First-principles data

Calculations on WC-type HfS (P-6m2) with optB88-vdW yield an atomic volume of 17.3 Å³/atom.

Calculations on γ-molybdenum monocarbide (P-6m2) (under 2.5 GPa) with PBE yield an atomic volume of 10.3 Å³/atom.

Calculations on B2 CoGa with PBEsol yield an atomic volume of 11.4 Å³/atom. Experimentally, it has a volume of 11.92 Å³/atom (diffraction).

Calculations on wurtzite ZnTe (P63mc) (+1.6% uniaxial strain along [0001]) with PET-OMAD-S+D3(BJ) (machine-learned potential) yield an atomic volume of 27.2 Å³/atom. Experiment gives unstrained ZnTe (P63mc) a volume of 27.59 Å³/atom (diffraction).